Crystal	Space group	Case	Method	Remark	Result	experimental value
Fe₂TeO₆ (iron tellurate)	P4₂/mnm, no. 136	(001) face, film thickness 9.0 Å	GGA-PBE	not the ground state	highest spin magnetic moment among all atomic sites 3.439 Bohr magnetons	-
Al₄N₃F₃(100) surface	C2, no. 5	film thickness 4.1 Å	HSE06@PBE	-	ionisation energy 5.29 eV	-
ordered AlP₀.₇₅As₀.₂₅	Amm2, no. 38	neutral Cuᵢ defect, 32-atom cell, chemical potentials of the pure elements	GGA-PBEsol	-	formation energy 1.59 eV	-
ferroelectric lithium niobate(11-20) surface	-	film thickness 5.2 Å	GGA-PBE	-	electron affinity 2.77 eV	LiNbO3 (R3c): electron affinity = 1.5 eV
Ti2S3Se	Cm	sheet, 1 layer	DFT-LDA	-	cleaving energy 0.31 J/m2	-
Nb₂Ti₃N₅(001) surface	Immm, no. 71	film thickness 15.2 Å	GGA-PBE	-	density of states within about 0.2 eV of the Fermi energy 0.478 states/eV per atom	-
ordered Hf₀.₅Zr₀.₅O₂	I-4m2, no. 119	Sc_{Hf} defect, substitution level 1/5	GGA-PBEsol	-	a-axis lattice constant 4.001 angstrom; unit-cell edge length c 10.54 angstrom; mean dopant-site bond length (CN = 6) 2.099 angstrom; change in average atomic volume -0.011 %	-
rutile vanadium dioxide(001) surface	-	film thickness 5.6 Å	GGA-PBEsol	-	surface energy 1.24 J/m2	-
3R-MoS2	R3m	sheet, 2 layers	DFT-LDA	doubtful	ionisation energy 5.65 eV	MoS2 (2H monolayer, P63/mmc): ionisation energy = 6.02 eV (monolayer, UPS)
CuSrO₂	Cmcm, no. 63	-	GGA-PBE	-	density of states within about 0.4 eV of the Fermi energy 0.188 states/eV per atom	-
Al₅GaP₆	P3m1, no. 156	neutral Al_{P} defect (site 5 of 6), 36 atoms per supercell	r²SCAN	doubtful	total magnetization of the cell 0.250 Bohr magnetons; highest spin magnetic moment among all atomic sites 0.023 Bohr magnetons	-
Ge (germanium)	-	(111) face, hydrogen-terminated film, 13.1 Å thick	GGA-PBE	-	ionisation energy 4.33 eV	-